BLYP run on Ba2ZrTiO6 [P4/mmm, tetragonal], initial space group P4/mmm finished: volume = 15 Å³/atom
vdW-DF run on cubic perovskite AlLaO3 finished: volume = 11 Å³/atom; vs experiment: volume 11.08 Å³/atom (diffraction)
GFN1-xTB (tight binding) run on Al6P2As3Sb [Cm], +0.8% uniaxial strain along [001] finished: volume = 22 Å³/atom
PBE+D3(BJ) run on ScAsSe2Te2 [P-6m2, hexagonal] finished: volume = 25 Å³/atom
DFT-PBEsol run on Mg2SiO4 [Fd-3m], -0.8% uniaxial strain along [110] finished: volume = 9 Å³/atom; vs experiment: unstrained Mg2SiO4 (Fd-3m): volume 9.36 Å³/atom (diffraction)
DFT-PBEsol run on YCr5Fe7 [Imm2, orthorhombic], -1% (001) biaxial strain finished: volume = 12 Å³/atom
DFT-PBE run on B2 SiRu finished: volume = 13 Å³/atom
PET-OMat-S (machine-learned potential) run on ZnSnCTe [I2_12_12_1, orthorhombic], +1% (001) biaxial strain finished: volume = 23 Å³/atom
DFT-PBE run on hcp Cd [P63/mmc], +1% biaxial strain in the (0001) plane finished: volume = 23 Å³/atom; vs experiment: unstrained Cd (P63/mmc): volume 21.59 Å³/atom (diffraction)
DFT-PBE run on TlAuSnF6 [P3m1] finished: volume = 17 Å³/atom
DFT-PBEsol run on copper monoxide (CuO) [P4_2/mmc, tetragonal] finished: volume = 11 Å³/atom; vs experiment: CuO (C2/c): volume 10.13 Å³/atom (diffraction)
PET-OMAD-S (machine-learned potential) run on monoclinic LaTaO4 [P21/c], +0.5% uniaxial strain along [010] finished: volume = 14 Å³/atom; vs experiment: unstrained LaTaO4 (P21/c): volume 13.58 Å³/atom (diffraction)